Simulation summary

| Formula | Space group | System | Theory | Remark | Result | lab value |
|---|---|---|---|---|---|---|
| PtLaGe | No. 194 | in the unit cell of LaCuGe | DFT (r2SCAN) | - | average nearest-neighbour interatomic distance 2.732 Å; ⟨d⟩ from the Pt site to its 3 NNs 2.486 Å | - |
| ordered Cs0.5Rb0.5O | No. 20 | ordered, space group C2, 75% unlike pairs | DFT (LDA) | - | cell volume per atom 21.8 Å3/atom | - |
| Al4Se4BrClI2 | No. 1 | - | LAK | doubtful | hole effective mass (harmonic mean over directions) 0.766 m0 | - |
| NaCuSe | Cmme | - | AM05 | - | cell volume per atom 25.0 Å3/atom | NaCuSe (P4/nmm): volume = 19.11 Å³/atom (diffraction) |
| Ni5V | No. 216 | - | DFT-PBEsol | - | heat of formation -0.04 eV/atom | - |
| rhombohedral perovskite AlBiO3 | - | uniaxially strained by +1.2% along [11-20] | DFT (r2SCAN) | - | computed band-gap energy 3.30 eV | - |
| Sn2In3Ag3Cu4 | No. 160 | - | DFT-PBEsol | - | cell volume per atom 19.3 Å3/atom | - |
| platinum | No. 166 | - | DFT (r2SCAN) | - | cell volume per atom 15.4 Å3/atom | Pt (Fm-3m): volume = 15.09 Å³/atom (diffraction) |
| rock-salt MgS | Fm-3m | - | DFT (r2SCAN) | - | heat of formation -1.70 eV/atom | formation enthalpy = -348 kJ/mol (niningerite, 298.15 K) |
| InWCa2O6 | No. 225 | at a pressure of 8 GPa | DFT (r2SCAN) | - | computed band-gap energy 0.00 eV | - |
| CdNaCO3F | No. 187 | - | PBEsol+D3(BJ) | - | average electron effective mass 0.42 m0 | - |
| Au8Mg3 | C2/m | - | DFT (r2SCAN) | - | incompressibility 123 GPa | - |
| FeIr3 | No. 63 | - | hybrid DFT (HSE06) | - | electronic DOS in a window of about ±0.4 eV centered on the Fermi energy 0.492 states/eV per atom; maximum spin magnetic moment on a single atom 3.562 μB | - |
| NiSr2O3Br | No. 129 | - | DFT (r2SCAN) | - | cell volume per atom 16.6 Å3/atom | - |
| CoCaF5 | No. 12 | - | DFT (LDA) | - | net spin moment 0.00 μB/atom | - |
| TaSn | I4/mmm | on the lattice of VSn | DFT (r2SCAN) | - | average nearest-neighbour interatomic distance 2.681 Å; ⟨d⟩ from the Ta site to its 13 NNs 2.917 Å | - |